crystal & symmetry & system & theory & result & expt. \\
\hline
tetragonal BiGaO₃ & No. 99 & - & r²SCAN & formation energy -1.67 eV per atom & - \\
Ir2FeAl & P4/mmm & - & r²SCAN & calculated band gap 0.00 eV & - \\
tetragonal ScMn₄Si₂ & No. 136 & - & r²SCAN & magnetic moment 0.00 μB per atom & - \\
orthorhombic La₂HfO₅ & No. 36 & - & r²SCAN & shear modulus 62 GPa; Young's modulus 154 GPa & - \\
tetragonal Ba₄Sb₂Te & No. 122 & light: 638, lifetime: 1, gap: HSE06, bands: semilocal & HSE06, with r2SCAN's spin-orbit correction & calculated band gap in the cell 1.41 eV & - \\
orthorhombic K₃P₁₁ & No. 60 & - & HSE06 & calculated least direct gap 2.64 eV & - \\
triclinic YNiNbO₅ & No. 1 & - & r2SCAN+U & formation energy -2.92 eV per atom & - \\
monoclinic La₂FeRhTe₆ & No. 11 & - & r2SCAN+rVV10 & calculated band gap 0.00 eV & - \\
tetragonal Rb₂AgFeCl₆ & No. 87 & - & r2SCAN+U+rVV10 & volume 25.5 Å³ per atom & - \\
monoclinic Cu₃O₄ & No. 14 & - & r2SCAN+U+rVV10 & magnetic moment 0.00 μB per atom & - \\
rhombohedral BiCrO₃ & No. 161 & - & HSE06 & calculated band gap 3.43 eV & BiCrO3 (monoclinic distorted perovskite, C2/c): band gap = 1.4 eV (powder, soft X-ray emission and absorption) \\
Mn2GeO5 & C2/c & - & r2SCAN+U & bulk modulus 142 GPa & - \\
orthorhombic BaLaMnF₇ & No. 19 & - & r2SCAN+U & formation energy -3.94 eV per atom & - \\
rhombohedral PtP₂ & No. 166 & - & r2SCAN+rVV10 & density 8.26 g/cm³; cohesive energy 4.92 eV/atom; states at Fermi level 0.102 per eV per atom & PtP2 (Pa-3): density = 9.238 g/cm³ (300 K) \\
tetragonal AgAlS₂ & No. 115 & - & r²SCAN & density 3.90 g/cm³; energy above competing phases 38 meV/atom; cohesive energy 3.97 eV/atom & AgAlS2 (chalcopyrite, I-42d): density = 3.94 g/cm³ \\
trigonal CaZn₂Cl₆ & No. 162 & - & r²SCAN & shear modulus 17 GPa; Young's modulus 46 GPa & - \\
monoclinic NiCr₂ZrO₆ & No. 7 & - & r2SCAN+U & volume 10.1 Å³ per atom & - \\
(110) orthorhombic HfZn₃ surface & No. 63 & - & r²SCAN & surface energy 1.26 J/m² & - \\
CoGeMoSe6 & P1 & - & r2SCAN+rVV10 & volume 22.5 Å³ per atom & - \\
α-Al₂O₃ & No. 167 & - & AFQMC on cohesion (against r2SCAN) & correction by AFQMC to the cohesive energy 0.02 eV per atom & - \\
(001) monoclinic Tl₂In₂Se₃ surface & No. 14 & - & r2SCAN+rVV10 & surface energy 0.46 J/m² & - \\
rhombohedral ZrVO₃ & No. 161 & double counting: following, bands: pbesol, kelvin: 600 & PBEsol+DMFT at 600 K, paramagnetic & paramagnet's gap by DMFT 2.5 eV; paramagnet's largest lasting local moment along one axis by DMFT 2.87 μB; largest instantaneous local moment along one axis by DMFT 2.97 μB & - \\
FeSnAs & Fmmm & - & r2SCAN+rVV10 & volume 17.6 Å³ per atom & - \\
hexagonal Fe₃GeTe₂ & No. 194 & - & r2SCAN+rVV10 & volume 19.4 Å³ per atom & - \\
trigonal Co₂IrO₆ & No. 162 & - & r2SCAN+rVV10 & formation energy -0.94 eV per atom & - \\
tetragonal Y₅Fe₄CoB₅ & No. 85 & - & r²SCAN & bulk modulus 90 GPa & - \\
trigonal Mn₂ThO₆ & No. 162 & - & r2SCAN+U & shear modulus 72 GPa; Young's modulus 192 GPa & - \\
trigonal Li₃AlF₆ & No. 165 & - & r2SCAN0 & formation energy -3.57 eV per atom & Li3AlF6 (B): formation enthalpy = -808.7 kcal/mol, or -3.507 eV/atom (298 K) \\
cubic NbFe₂ & No. 227 & - & r2SCAN+rVV10 & largest atomic moment 2.47 μB; magnetisation 1.27 T; size of the spin polarisation at Fermi level 46 %; lead of parallel spins over the best other order 16 meV per magnetic atom & - \\
monoclinic La₂YCuO₅ & No. 11 & - & r²SCAN & volume 16.0 Å³ per atom & - \\
monoclinic Rb₄MoS₅ & No. 4 & start: HSE06 & G0W0 from HSE06 & least direct gap by G0W0 from HSE06 1.98 eV; excess of the least direct gap over the band gap by G0W0 from HSE06 0.08 eV & - \\
monoclinic Na₃ZnSn(PO₄)₃ & No. 9 & - & HSE06 & calculated least direct gap 4.93 eV; calculated band gap with spin-orbit coupling 4.89 eV; density 3.52 g/cm³; energy above competing phases 35 meV/atom & - \\